At the HSE06 hybrid DFT level, rhombohedral CdGa₂AsPO₇ in R3, rhombohedral shows a volume of 14.7 Å³/atom.
According to GGA-PBEsol, trigonal lanthanum lutetium aluminum oxide (LaLuAl₂O₆) in P3̄m1, trigonal has a volume of 12.4 Å³/atom.
At the GGA-PBEsol level, rhombohedral Fe-Co-Ni compound Fe₅CoNi in R3m, rhombohedral (+1.5% biaxial strain in the (10-10) plane) (remark: doubtful: the cells may be in different spin or electronic states, so their differences needn't come from the stated change) shows a volume of 10.4 Å³/atom.
At the GGA-PBEsol level, Sc4GeTe3 in Pm-3m shows a volume of 23.3 Å³/atom.
According to GGA-PBEsol, SnHg2ZnTe4 in P-4m2 has a volume of 34.9 Å³/atom.
According to GGA-PBEsol, trigonal ordered Hf₁.₅Zr₀.₅InC in P3̄m1, trigonal has a volume of 17.4 Å³/atom.
According to GFN1-xTB (tight binding), Pb5SnSe6 in P-3m1 (+2% biaxial strain in the (11-20) plane) has a volume of 25.9 Å³/atom.
At the GGA-PBEsol level, CrAs2 in Pnn2 shows a volume of 16.8 Å³/atom.
According to r2SCAN meta-GGA, tetragonal rubidium silver mercury selenide (RbAgHgSe₂) in I4̄m2, tetragonal has a volume of 27.8 Å³/atom.
At the GGA-PBEsol level, orthorhombic scandia in Pbcn, orthorhombic shows a volume of 11.2 Å³/atom. In the lab, Sc2O3 (Ia-3) shows a volume of 11.80 Å³/atom (diffraction).
At the r²SCAN+D3(BJ) level, C5H4P2O3Se2 in P-1 (at 2 GPa) shows a volume of 13.0 Å³/atom.
At the SevenNet-l3i5 (machine-learned potential) level, tetragonal ErOCl in P4/nmm, tetragonal shows a volume of 16.6 Å³/atom.
According to HISS, trigonal Ti-V-Cu compound Ti₂V₂Cu₃ in P3m1, trigonal has a volume of 13.6 Å³/atom.
At the HSE06 hybrid DFT level, orthorhombic ordered BiSe₀.₂S₀.₈ in Immm, orthorhombic shows a volume of 25.3 Å³/atom.
According to SCAN, tetragonal Ta-Ti compound TaTi in P4/nmm, tetragonal (+1.5% biaxial strain in the (100) plane) has a volume of 17.5 Å³/atom.
According to r²SCAN+D3(BJ), rhombohedral titanium(IV) sulfide in R3̄m, rhombohedral (at 3 GPa) has a volume of 19.4 Å³/atom. Experimentally, TiS2 (C2/m) at ambient pressure has a volume of 39.12 Å³/atom (diffraction).